revPBE+D3 gives ZrSiO4 in I41/amd a static k value of 13. In experiments on it, the static permittivity is 12 (zircon, 293 K).
RPBE predicts that SmNbO4 in C2/c has a static k value of 18. In the lab, SmNbO4 (C2/c) shows a static permittivity of 18.8 (ceramic, microwave frequency (GHz)).
DFT-PBEsol predicts that RbCoF₃ in Pm-3m, no. 221 has a static k value of 8. As measured, it has a static permittivity of 6.32 (infrared reflectivity fit).
PBE0 predicts that α-SnS has a static k value of 24. In the lab, SnS (Pnma) shows a static permittivity of 32 (orthorhombic, distorted NaCl).
RPBE gives scheelite LiGdF₄ a static k value of 10.
PBE+D3 predicts that B2 CsBr has a static k value of 8. When CsBr (Pm-3m) is measured, the static permittivity is 6.68 (CsCl structure, 300 K, 500 Hz to 20 MHz).
DFT (LDA) gives paraelectric SbSI a static k value of 49. As measured, SbSI (phase not stated) has a static permittivity of 2200 (273 K).
BLYP gives kotoite-type Mg₃(BO₃)₂ a static k value of 8. When Mg3(BO3)2 (Pnnm) is measured, the static permittivity is 7.2 (ceramic, at 16 GHz).
PBE+D3 predicts that kyawthuite (BiSbO4) in C2/c has a static k value of 23. Measurements on it find a static permittivity of 19.3 (powder, microwave dielectric measurement).
PBE+D3 gives zinc-blende InP a static k value of 14. In the lab, it shows a static permittivity of 12.5 (cubic, 298 K).
r2SCAN+rVV10 gives tetragonal ZnF₂ a static k value of 7.
r2SCAN+rVV10 predicts that columbite-type MgNb₂O₆ has a static k value of 21. As measured, MgNb2O6 (Pbcn) has a static permittivity of 21.4 (ceramic, at microwave frequency).
hybrid DFT (HSE06) gives Li3BO3 in P21/c a static k value of 7. Measurements on it find a static permittivity of 5 (ceramic, microwave frequency).
RPBE gives beta-Ga₂O₃ a static k value of 13. Experimentally, it has a static permittivity of 10 (approximate).
DFT-PBEsol predicts that beta-LiGaO₂ has a static k value of 7. As measured, LiGaO2 (Pna21) has a static permittivity of 8.5 (for longitudinal-wave transducer element).
DFT (LDA) gives BeTe in F-43m a static k value of 8.
HSE06+D3 gives BaNd₂Ti₃O₁₀ in P2₁/m, no. 11 (remark: it relaxed far from the starting structure) a static k value of 46. In experiments on BaNd2Ti3O10 (phase not stated), the static permittivity is 60 (ceramic, at 4.2 GHz).
DFT (LDA) predicts that Ba(N₃)₂ in P2₁/m, no. 11 has a static k value of 7. When Ba(N3)2 (P21/m) is measured, the static permittivity is 7.7.
RPBE gives CoNb2O6 in Pbcn a static k value of 35. Experimentally, it has a static permittivity of 20.5 (ceramic, at microwave frequency).
r2SCANh gives CaF₂ in Fm-3m, no. 225 a static k value of 7. Measurements on CaF2 (Fm-3m) find a static permittivity of 6.81 (fluorite, at 1 MHz).
r2SCANh predicts that KVO₃ in Pbcm, no. 57 has a static k value of 12. Measurements on KVO3 (Pbcm) find a static permittivity of 9.5 (single crystal, along c).
r2SCAN+rVV10 predicts that NaBa₄Sb₃O₁₂ in Im-3m, no. 229 has a static k value of 21. In the lab, it shows a static permittivity of 14.8 (cubic, at 1 MHz).
B3LYP predicts that c-BN has a static k value of 7. Measurements on it find a static permittivity of 7.1 (cubic, 300 K, IR reflectivity).
PBE+D3 predicts that PbF2 in Fm-3m has a static k value of 30. In experiments on it, the static permittivity is 29 (fluorite, single crystal, 298 K).
HSE06+D3 predicts that Sr₂CuO₂Cl₂ in I4/mmm, no. 139 has a static k value of 9. In the lab, it shows a static permittivity of 8.3 (quoted experimental value).
PBE+D3 gives barite-type KClO₄ a static k value of 6. In the lab, it shows a static permittivity of 5.9 (295 K, dielectric measurement at 2 MHz).
PBE0 gives brucite Mg(OH)₂ a static k value of 7. In the lab, it shows a static permittivity of 7 (powder).
revPBE predicts that perovskite KMgF₃ has a static k value of 8. Experimentally, it has a static permittivity of 5.39 (single crystal, infrared reflectivity at room temperature).
DFT (LDA) predicts that Cs₂W₃O₉(TeO₃) in P6₃, no. 173 has a static k value of 25.
DFT (r2SCAN) gives 1:2 ordered perovskite Ba₃MgTa₂O₉ a static k value of 27. Measurements on it find a static permittivity of 24 (ceramic, sintered at 1640 C).
HSEsol predicts that NdPO₄ in P2₁/c, no. 14 has a static k value of 10. In the lab, it shows a static permittivity of 10.3 (ceramic, microwave frequency).
RPBE gives BaSm₂CuO₅ in Pnma, no. 62 a static k value of 29. Experiment gives BaSm2CuO5 (Pnma) a static permittivity of 19.6 (ceramic, at 11.36 GHz).